Formula  Space group  Case  measured  Functional  Remark  Calculated smallest direct gap [eV]
CaCd$_2$P$_2$  P-3m1  uniaxial [11-20] strain of +0.8%  unstrained CaCd2P2 (P-3m1): band gap = 1.58 eV (powder, photoluminescence)  HSE06@PBE  -  1.654
rock-salt BaSe  -  -  smallest direct gap = 3.66 eV (NaCl type, single crystal, 2 K, direct gap at X point)  GW (G0W0@PBE)  -  3.311
Sn2ZrTiO6  Pmm2  -  -  WC  -  1.507
Al$_2$LaO$_6$Y  R32  uniaxial [11-20] strain of +2.4%  -  vdW-DF-cx  doubtful: the cells may differ in a second way, such as a distortion that only some of them made, so their differences needn't come from the stated change  4.258
GaInMgO$_4$  R3m  -  -  r2SCAN  -  2.893
Ge$_2$SSe  Pmn2$_1$  shear strain of +3.6% between the [100] and [001] directions  unstrained Ge2SSe (alloy, Pnma): smallest direct gap = 1.38 eV (polarised absorption and photoreflectance)  rVV10  -  1.130
GaInS$_2$  P-6m2  in the InGaSe$_2$ lattice  -  HSE06@PBE  -  1.203
GeMoO$_6$Pb  P312  -  -  r2SCAN  -  1.003
InGaPAs  Pmm2  -1.2% uniaxial strain along [010]  -  PBEsol  doubtful: the gap is so narrow that the bands may be crossed or inverted  0.067
LaSO  Cmce  -2.25% biaxial strain in the (001) plane, other dimensions held  -  HSE06@PBE  -  3.181
CdI$_3$Tl  Cmcm  in the TlGeI$_3$ lattice  -  HSE06@PBE  -  2.927
AlAs$_2$Ga$_2$P  C2  (001) in-plane biaxial strain of +0.75%  -  HSE06@PBE  -  1.968
KBiZr2O6  P4/mmm  -  -  LDA  -  2.462
vacancy-ordered double perovskite Br$_6$Rb$_2$Sn  -  (110) in-plane biaxial strain of -1.5%  -  PBE0@PBE  -  2.901
GeSi$_2$  P3m1  uniaxial [0001] strain of -1%  -  PBE  -  0.988
Al$_4$As$_2$PSb  R3m  uniaxial [0001] strain of +0.5%  -  PBEsol  -  0.726
AlSb  F-43m  -  smallest direct gap = 2.22 eV (single crystal, 300 K, p-type, electroreflectance)  HSE06@PBE  -  1.922
Br$_2$O$_{11}$Te$_6$  Cmcm  -  -  PBE+D3(BJ)  -  2.641
AlInS$_3$  C2/m  -  -  PBEsol  -  0.987
Na$_3$NbO$_8$  I-42m  -  -  SCAN  -  3.289
Pb2SnTiO6  R3m  -  -  PBE  -  2.421
S$_2$Sn  -  atomically thin sheet, +2% uniaxial strain along the shortest lattice vector  -  PBEsol0  -  3.361
Hf$_4$SSe$_7$  P3m1  under biaxial strain of +2% in the (0001) plane, other dimensions fixed  -  HSE06@PBE  -  2.270
orthorhombic perovskite NbO$_3$Rb  -  -  -  r2SCAN  -  3.453